Calculated properties

compound, space group, system, method, remark, result, experiment
cubic NaAgO, F-43m, -, MACE-MPA-0 (machine-learned potential), -, relative total energy (I4/mmm phase taken as zero) 290.6 meV per atom, -
trigonal Co3NiSiGe, P3m1, -, DFT-LDA, -, N(E) within ~0.2 eV of EF 0.935 states/eV per atom; spin polarisation near the Fermi level -4.08 %; largest on-site spin moment 0.169 μB, -
NiAs-type MnSe, P63/mmc, -, DFT-LDA, -, largest on-site spin moment 3.901 μB, -
V3W4N7, P3m1, +1.6% uniaxial strain along [0001], PET-OMat-S (machine-learned potential), -, strain energy Es 4.899 meV per atom; uniaxial normal stress (compression negative) 9.934 GPa, -
In3AuSn, Cm, on the lattice of In3CuSn, GGA-PBEsol, "doubtful: the k-mesh, or the interpolation on it, may be too coarse", N(E) within ~0.2 eV of EF 0.361 states/eV per atom, -
LiCd3, Fm-3m, at 3 GPa, GGA-PBEsol, -, N(E) within ~0.2 eV of EF 0.236 states/eV per atom; mean Fermi velocity ⟨vF⟩ 13.49 10⁵ m/s, -
In2AlN3, C2/m, -, WC, -, V/N 11.5 Å^3/atom, -
anatase-type ZrO2, I41/amd, -, GGA-PBEsol, without LO-TO splitting, highest-frequency Γ mode without LO–TO splitting 614 1/cm, "ZrO2 (monoclinic, P21/c): highest zone-centre phonon 753 cm⁻¹ (powder, Raman spectroscopy)"
monoclinic SiC, C2/c, -, r²SCAN, -, "mass per unit volume 3.226 g/cm^3; avg. NN distance rNN 1.780 Å; a-axis lattice constant 7.256 Å; lattice parameter b 5.610 Å; lattice parameter c 5.158 Å; ∠(a, c) of the conventional cell 128.1 °", SiC (phase not stated): density 3.21 g/cm³ (300 K)
rhombohedral Al2B3N5, R3m, -, GGA-PBE, -, mh* (harmonic average over directions) 1.096 m0, -
monoclinic ZrCl4, P2/c, -, optB88-vdW, -, V/N 27.1 Å^3/atom, volume 27.82 Å³/atom (diffraction)
W2Mo2S3Se5, P3m1, -, DFT-LDA, doubtful: it includes the strain energy of another functional's geometry, formation energy -0.81 eV/atom, -